In the lab, unstrained CoPdO2 (delafossite, R-3m) shows a band gap of 0 eV (metallic, no gap). When delafossite CoPdO2 (+1.5% strain along the [0001] axis, no transverse cell relaxation) is calculated with DFT (PBEsol), the computed band gap is 0.00 eV.
We ran PBEsol0 on VFeSb (F-43m) (+1.5% uniaxial strain along [001], other dimensions held) and found that its computed band gap is 2.02 eV.
Experiment gives ZrS2 (phase not stated) at ambient pressure a band gap of 1.7 eV (bulk). When rhombohedral ZrS2 (R-3m, rhombohedral) (under an applied pressure of 1 GPa) is calculated with DFT-LDA, the computed band gap is 0.50 eV.
When tetragonal BiTlF4 (P4/mmm, tetragonal) is calculated with DD-PBE0, the computed band gap is 5.74 eV.
We ran HSE06 hybrid DFT on KTl2InBr4 (P2/m) and found that its computed band gap is 2.49 eV.
We ran HSE06 hybrid DFT on monoclinic Mg3Te2S (Cc, monoclinic) (-1.5% equibiaxial strain in (001)) and found that its computed band gap is 3.27 eV.
We ran DFT-LDA on orthorhombic Ga3PAs2 (Pmm2, orthorhombic) and found that its computed band gap is 0.61 eV.
We ran HSE06 hybrid DFT on tetragonal Be3Fe (P4/mmm, tetragonal) (+1.6% strain along the [110] axis, no transverse cell relaxation) (remark: not the ground state; doubtful: it relaxed to a cell whose proportions differ from the given one's by over 8%) and found that its computed band gap is 0.00 eV.
We ran MS0 on cubic Hf4CF3 (Pm-3m, cubic) and found that its computed band gap is 0.00 eV.
We ran r2SCAN meta-GGA on tetragonal Zn2PtMg3 (P4/mmm, tetragonal) and found that its computed band gap is 0.00 eV.
When rhombohedral PbGe3 (R3m, rhombohedral) is calculated with r2SCAN meta-GGA, the computed band gap is 0.00 eV.
When tetragonal AgPF4 (P4/mmm, tetragonal) is calculated with HSE06 hybrid DFT, the computed band gap is 2.86 eV.
We ran HISS+SOC on CsScGeBr6 (P312) and found that its computed band gap is 4.29 eV.
When monoclinic PbCdSr2Te4 (P2/m, monoclinic) is calculated with r²SCAN+rVV10, the computed band gap is 1.26 eV.
We ran GW (G0W0 from r²SCAN) on monoclinic ZnCd2MgSe4 (Pm, monoclinic) (under an applied pressure of 0.5 GPa) and found that its computed band gap is 2.34 eV.
When tetragonal Co2VNbTi8 (I4/mmm, tetragonal) is calculated with HSE06 hybrid DFT, the computed band gap is 0.00 eV.
We ran GW (G0W0 from r²SCAN) on tetragonal In2Sr2O5 (I-42m, tetragonal) and found that its computed band gap is 3.02 eV.
We ran MS-PBEl on HgMnSeTe (P3m1) (remark: not the ground state) and found that its computed band gap is 0.00 eV.
We ran HSE06 hybrid DFT on orthorhombic AgZr2Ti (Cmmm, orthorhombic) and found that its computed band gap is 0.00 eV.
When Nb2Ta4Mo3 (P-3m1) is calculated with HISS, the computed band gap is 0.00 eV.
We ran M06 on Ba5MgS6 (C2/m) and found that its computed band gap is 3.83 eV.
When trigonal GaIn2La3 (P-3m1, trigonal) (+1.5% strain along the [11-20] axis, no transverse cell relaxation) is calculated with HSE06 hybrid DFT, the computed band gap is 0.00 eV.
We ran GLLB-SC on HfSH2 (I4mm) (on the lattice of HfSeH2) and found that its computed band gap is 1.55 eV.
We ran HSE12s on orthorhombic GaMnGe (Fmmm, orthorhombic) and found that its computed band gap is 0.00 eV.
When AlBN2 (Pmn21) (-0.5% biaxial strain in the (001) plane) is calculated with HSE06 hybrid DFT, the computed band gap is 5.74 eV.
When tetragonal AlBP2 (P-4m2, tetragonal) (under an applied pressure of 12 GPa) is calculated with TPSSh, the computed band gap is 0.93 eV.
In the lab, unstrained Al (Fm-3m) shows a band gap of 0 eV (a metal, no gap). We ran HSE06 hybrid DFT on hcp Al (P6_3/mmc, hexagonal) (ε_[0001] = -1.6%, uniaxial) and found that its computed band gap is 0.00 eV.
In experiments on SiC (P63mc), the band gap is 3.0 eV (6H, indirect). When 6H-SiC (P63mc) is calculated with optB88-vdW, the computed band gap is 2.17 eV.
When cubic PtZrGe (F-43m, cubic) (under an applied pressure of 4.5 GPa) is calculated with PBEsol+SOC, the computed band gap is 0.97 eV.
Experimentally, SnCaO3 (Pnma) has an optical gap of 4.44 eV (at an unstated temperature). When orthorhombic SnCaO3 (Imma, orthorhombic) is calculated with MGGAC, the computed band gap is 3.57 eV.
As measured, Cd0.6Mg0.4Te (alloy, F-43m) has a band gap of 2.35 eV (film, 5 K). We ran PBEsol+U on Mg2Cd3Te5 (I-4m2) and found that its computed band gap is 1.17 eV.
When tetragonal CuAu2Ti (P4/mmm, tetragonal) is calculated with PBEsol+DMFT, the computed band gap is 0.00 eV.